Calculated properties

[r²SCAN] TaZrTi2Si8 [Amm2]: V/N = 14.9 Å³/atom
[rVV10] TaWO4 [P-6m2], +0.75% biaxial strain in the (0001) plane: unit cell dimension a = 2.951 angstrom, unit-cell edge length c = 9.779 angstrom, crystal density = 9.656 g/cm^3, average nearest-neighbor distance = 2.089 angstrom, shortest W nearest-neighbour distance = 2.093 angstrom, longest W–neighbour distance in the first coordination sphere = 2.093 angstrom
[GGA-PBE] beta′-AgZn [Pm-3m], -1.5% (001) biaxial strain: average DOS within approximately ±0.2 eV of the Fermi level = 0.246 states/eV per atom, Fermi velocity averaged over the Fermi surface = 14.64 10⁵ m/s, mean in-plane normal stress in the tension-positive convention = -0.565 GPa
[GGA-PBE] GaS, freestanding sheet: valence band maximum below the vacuum level = 6.22 eV
[DFT-LDA] rock-salt TiN [Fm-3m]: V/N = 9.2 Å³/atom [measured: volume 9.49 Å³/atom (diffraction)]
[PBE+D3(BJ)] rhombohedral LaAlO3 [R-3c], +3% biaxial strain in (11-20), no Poisson relaxation: hole effective mass mh* harmonically averaged over directions = 1.374 m_0
[GGA-PBE] ZnFe2HfO6 [R3] (remark: without LO-TO splitting): ω_max(Γ) = 627 cm^-1
[GGA-PBEsol] InGa5P3As3 [Pm], uniaxial [100] strain of -4.5%: calculated band-gap energy = 0.57 eV
[GGA-PBE] AlB3N4 [R3m], pressurized to 1.5 GPa: ΔV/V0 = -0.502 %
[PBE+D3(BJ)] Mo3ReS5Se3 [Pm], -1.5% (001) biaxial strain: V/N = 17.4 Å³/atom
[GGA-PBEsol] PtPdSi2 [Pmn21], -1% biaxial strain in the (010) plane: V/N = 14.6 Å³/atom
[PET-OMat-S (machine-learned potential)] PbSiCSn [P3m1] (remark: without LO-TO splitting): ω_max(Γ) = 756 cm^-1
[GGA-PBE] wurtzite GaAs [P63mc], -2.4% biaxial strain in the (0001) plane: lowest zone-center optical phonon frequency (negative if imaginary) = 55.28 cm^-1
[MACE-MPA-0 (machine-learned potential)] TaNbN2 [P-6]: Hill shear modulus = 101.9 GPa, E_Hill = 278.6 GPa, elastic modulus C11 = 475.2 GPa, elastic modulus C12 = 301.2 GPa, elastic modulus C13 = 255.6 GPa, elastic modulus C33 = 578.9 GPa
[MACE-MPA-0 (machine-learned potential)] InGa3AlNAs4 [Cm]: formation energy per atom = -0.28 eV per atom
[PET-OMAD-S (machine-learned potential)] In2Sn [Fm-3m]: lowest zone-center optical phonon frequency (negative if imaginary) = 86.20 cm^-1
[GGA-PBEsol] Ca2BiTaO6 [P2_1/c]: V/N = 13.8 Å³/atom
[GGA-PBEsol] Pb2AsTaO6 [Amm2]: formation energy per atom = -1.77 eV per atom
[GGA-PBE] NaCuHBr2 [Pmmm], pressurized to 5 GPa: V/N = 17.3 Å³/atom
[SevenNet-0+D3(BJ) (machine-learned potential)] YAlO3 [Imma]: incompressibility = 191 GPa [measured: YAlO3 (GdFeO3-type perovskite, Pnma): bulk modulus 192 GPa (isothermal, from high-pressure compression)]
[r²SCAN] VSi [Amm2], uniaxial [001] strain of +1%: average DOS within approximately ±0.2 eV of the Fermi level = 0.516 states/eV per atom, Fermi velocity averaged over the Fermi surface = 4.707 10⁵ m/s
[GGA-PBE] gamma-TiCu, pressurized to 2 GPa: unit cell dimension a = 3.107 angstrom, unit-cell edge length c = 5.899 angstrom, crystal density = 6.497 g/cm^3, average nearest-neighbor distance = 2.593 angstrom, shortest Cu nearest-neighbour distance = 2.555 angstrom, longest Cu–neighbour distance in the first coordination sphere = 3.147 angstrom [measured: TiCu (amorphous) at ambient pressure: density 6.25 g/cm³; TiCu (γ, B11, P4/nmm) at ambient pressure: a = 3.12, c = 5.9 Å]
[PBE+D3(BJ)] CuAlH4 [Cmmm]: crystal density = 3.300 g/cm^3, average nearest-neighbor distance = 1.770 angstrom, unit cell dimension a = 5.895 angstrom, b-axis length = 6.080 angstrom, unit-cell edge length c = 2.655 angstrom, H-site bond distance averaged over the first neighbor shell = 1.773 angstrom
[TPSS] rutile TiO2, +1% (001) biaxial strain: strain energy Es = 1.476 meV atom⁻¹, mean in-plane normal stress in the tension-positive convention = 3.542 GPa
[GGA-PBEsol] Hf3Nb2WN6 [Cmmm], at 10 GPa: unit cell dimension a = 4.381 angstrom, b-axis length = 13.11 angstrom, unit-cell edge length c = 4.386 angstrom, crystal density = 13.04 g/cm^3, average nearest-neighbor distance = 2.178 angstrom, shortest N nearest-neighbour distance = 2.158 angstrom
[GGA-PBEsol] MnFePtNi [Pmmm]: longest Pt–neighbour distance in the first coordination sphere = 2.596 angstrom
[MACE-MPA-0 (machine-learned potential)] PdNiAu2Sn4 [P-3m1], +2.4% (0001) biaxial strain: V/N = 22.0 Å³/atom
[SevenNet-l3i5 (machine-learned potential)] Bi2Te3, freestanding sheet, in-plane εxx = εyy = +1%: strain energy Es = 1.033 meV atom⁻¹, mean in-plane 2D stress (positive = tensile) = 0.480 N/m
[r²SCAN+rVV10] CsFeS2 [Immm], +1.5% uniaxial strain along [010] (remark: doubtful): average electron effective mass = 4.65 m_0
[GGA-PBEsol] Ag5CuSn2 [Pm], +2.4% (001) biaxial strain: V/N = 17.8 Å³/atom
[vdW-DF2] SiC [P6_3/mmc], pressurized to 8 GPa: calculated minimum direct band gap = 0.604 eV [measured: SiC (3C, F-43m) at ambient pressure: smallest direct gap 6.0 eV (298 K)]
[GGA-PBEsol] Mg2SmNd [Fm-3m]: V/N = 29.3 Å³/atom